Calculated properties

Formula	Symmetry	Case	Method	Result	experiment
Na5PaS5	C2/m	at 600 K	r2SCAN	lattice thermal conductivity along the a axis 1.5 W/m-K; κ_lat (b axis) 2.1 W/m-K; lattice thermal conductivity κ_l in the c direction 1.2 W/m-K	-
trigonal SrMnSeO6	#149	temp. 300 K	r2SCAN+U	lattice thermal conductivity κ_L 11 W/m-K; phonon thermal conductivity of the isotopically pure crystal 11 W/m-K; lattice contribution to the thermal conductivity with 100 nm grains 7.9 W/m-K; phononic thermal diffusivity 4.8 mm²/s; isochoric heat capacity per unit volume 2.35 MJ/(m³ K); heat-capacity-weighted relative anharmonic linewidth (% of phonon frequency) 0.82	-
rhombohedral Ba4ZrO6	#167	temp. 600 K	r2SCAN	lattice thermal conductivity along the a axis 1.1 W/m-K; κ_lat (b axis) 1.1 W/m-K; lattice thermal conductivity κ_l in the c direction 1.6 W/m-K	-
monoclinic Ba2CaP2	#14	temp. 300 K	r2SCAN+rVV10	lattice thermal conductivity κ_L 1.0 W/m-K; phonon thermal conductivity of the isotopically pure crystal 1.0 W/m-K; lattice contribution to the thermal conductivity with 100 nm grains 0.82 W/m-K; phononic thermal diffusivity 0.86 mm²/s; isochoric heat capacity per unit volume 1.19 MJ/(m³ K); heat-capacity-weighted relative anharmonic linewidth (% of phonon frequency) 2.6	-
triclinic Bi4Ta2O11	#2	temp. 300 K	r2SCAN	lattice thermal conductivity along the a axis 1.4 W/m-K; κ_lat (b axis) 1.9 W/m-K; lattice thermal conductivity κ_l in the c direction 1.3 W/m-K	-
rhombohedral BiAlO3	#148	temp. 300 K	r2SCAN+rVV10	lattice thermal conductivity κ_L 13 W/m-K; phonon thermal conductivity of the isotopically pure crystal 13 W/m-K; lattice contribution to the thermal conductivity with 100 nm grains 6.8 W/m-K; phononic thermal diffusivity 6.3 mm²/s; isochoric heat capacity per unit volume 2.14 MJ/(m³ K); heat-capacity-weighted relative anharmonic linewidth (% of phonon frequency) 1.2	-
3R-MoS2	#160	temp. 300 K	r2SCAN+rVV10	lattice thermal conductivity along the a axis 100 W/m-K; κ_lat (b axis) 100 W/m-K; lattice thermal conductivity κ_l in the c direction 3.0 W/m-K	MoS2 (P63/mmc): thermal conductivity 50 W/(m K) (in the basal plane, bulk), thermal conductivity 3.5 W/(m K) (along c, 295 K, picosecond transient thermoreflectance)
monoclinic Ni2PdF8	#12	temp. 600 K	r2SCAN+U	lattice thermal conductivity κ_L 2.5 W/m-K; phonon thermal conductivity of the isotopically pure crystal 2.5 W/m-K; lattice contribution to the thermal conductivity with 100 nm grains 2.1 W/m-K; phononic thermal diffusivity 0.74 mm²/s; isochoric heat capacity per unit volume 3.39 MJ/(m³ K); heat-capacity-weighted relative anharmonic linewidth (% of phonon frequency) 7.3	-